Calculated properties

Formula, Space group, Case, Method, Result, observed
C15 Zn₂Zr, -, (211) surface, DFT (r2SCAN), WF 3.96 eV, -
NbCsO₃, P4mm, -, r2SCAN+rVV10, enthalpy of formation -2.73 eV/atom, -
GeAs, P6₃/m, -, DFT (r2SCAN), bulk modulus K 15 GPa, -
Os₅Ti₄Ge, C2/m, (510) surface, DFT (r2SCAN), WF 4.78 eV, -
TaGaF₆, R3̄, -, DFT (r2SCAN), ρ 5.02 g/cm³; formation energy ΔEcp relative to the most competing phases 36 meV per atom; cohesive energy per atom 5.06 eV/atom, -
Ba₂Ge₄MoSi₃O₁₈, Pm, -, DFT (r2SCAN), calculated bandgap energy 1.44 eV, -
SrN₂O₆, Pa3̄, (221) surface, DFT-PBEsol, surface formation energy 0.26 J m⁻², -
NiRh3O8, Immm, -, DFT (r2SCAN), ρ 6.80 g/cm³; formation energy ΔEcp relative to the most competing phases 31 meV per atom; cohesive energy per atom 4.55 eV/atom; DOS at EF 0.61 per eV per atom, -
tetragonal LaVO4, I41/amd, -, DFT (r2SCAN), atomic volume 15.2 Å³/atom, "LaVO4 (P21/c): volume = 13.90 Å³/atom (293 K, diffraction)"
Be₈Ge₈BiP₁₅, P1, (11̄0) surface, DFT (r2SCAN), surface formation energy 0.99 J m⁻², -
Ni₆Fe₂P, Cmmm, -, DFT (LDA), ρ 8.63 g/cm³; DOS at EF 0.65 per eV per atom, -
GaScCaO₄, Pnma, (001) surface, DFT (r2SCAN), ionization potential 6.20 eV, -